Yb3Ag2 (P4/mbm): theory against experiment

### Density
| source | value | notes |
|---|---|---|
| r²SCAN | 9.19 g/cm³ | calculated |
| lab | 8.56 g/cm³ | U3Si2 type, X-ray density, X-ray diffraction |

### Volume
| source | value | notes |
|---|---|---|
| r²SCAN | 26.57 Å³/atom | calculated |
| lab | 28.49 Å³/atom | diffraction |